{"compound": "CaGa2Po4", "space_group": "No. 97", "method": "PET-MAD-S 1.6 (machine-learned potential)", "bulk elastic modulus [GPa]": 27}
{"compound": "BeAu2F4", "space_group": "No. 121", "method": "SCAN", "volume [A^3/atom]": 14.1}
{"compound": "EuS2", "space_group": "No. 14", "method": "r²SCAN+SOC", "magnetization M [μB per atom]": 2.05}
{"compound": "SeO2", "space_group": "P42/mbc", "method": "r²SCAN+D3(BJ)", "median optical transition energy E_med [eV]": 7.221}
{"compound": "BaSr5O6", "space_group": "C2/m", "method": "DFT-r2SCAN", "remark": "doubtful", "electron effective mass m* [m₀]": 0.51}
{"compound": "HfPd2Se6", "space_group": "No. 12", "system": "+2% biaxial strain in the (010) plane", "method": "rVV10", "DOS near E_F (about ±0.2 eV) [states/eV per atom]": 0.174, "E_strain [meV per atom]": 3.722, "average in-plane stress (tensile positive) [GPa]": 1.231}
{"compound": "BaS", "space_group": "No. 194", "observed": "BaS (Fm-3m): volume = 32.58 Å³/atom (diffraction)", "method": "PET-OMat-S (machine-learned potential)", "volume [A^3/atom]": 33.1}
{"compound": "U2Ni3Al", "space_group": "No. 194", "system": "+2.4% uniaxial strain along [11-20], other dimensions held", "method": "DFT (LDA)", "DOS near E_F (about ±0.4 eV) [states/eV per atom]": 1.934, "spin polarization ratio near the Fermi energy [%]": 14.81, "largest local spin magnetic moment μ_spin [μB]": 0.706}
{"compound": "SrSi4O9", "space_group": "C2", "method": "DFT-HSE06", "Θ_D (elastic) [K]": 709.4}
{"compound": "Ru3Cu2Co2", "space_group": "No. 12", "method": "MACE-MPA-0 (machine-learned potential)", "lowest zone-center optical phonon frequency (negative if imaginary) [cm-1]": 111.7}
{"compound": "CrNi6Sb", "space_group": "No. 123", "system": "-1.6% uniaxial strain along [110]", "method": "PBEsol+DMFT", "largest long-lived d-shell local moment in the paramagnetic state [μB]": 2.448, "largest instantaneous d-electron local moment [μB]": 3.013}
{"compound": "In6NSb2PAs2", "space_group": "No. 8", "system": "+2.4% biaxial strain in the (001) plane, other dimensions held", "method": "DFT-PBEsol", "DOS near E_F (about ±0.4 eV) [states/eV per atom]": 0.159, "E_strain [meV per atom]": 11.58, "average in-plane stress (tensile positive) [GPa]": 2.712}
{"compound": "Sn3P4", "space_group": "No. 215", "method": "revTPSS", "volume [A^3/atom]": 24.8}
{"compound": "Hg3ZnTe4", "space_group": "No. 38", "method": "DFT (LDA)", "lowest zone-center optical phonon frequency (negative if imaginary) [cm-1]": 16.33}
{"compound": "Sn4C2TeSe", "space_group": "P-6m2", "method": "MS1", "E_form [eV atom⁻¹]": 0.67}
{"compound": "CrRh2Te4", "space_group": "No. 12", "method": "DFT-PBEsol", "DOS near E_F (about ±0.2 eV) [states/eV per atom]": 0.664, "spin polarization ratio near the Fermi energy [%]": 0.69, "largest local spin magnetic moment μ_spin [μB]": 2.824}